Benchmark for Ba2Cu(OH)6 (P21/c)

### Volume
| source | value | notes |
|---|---|---|
| r2SCAN | 10.83 Å³/atom | calculated |
| r2SCAN+U | 10.82 Å³/atom | calculated |
| expt. | 10.85 Å³/atom | 298 K, diffraction |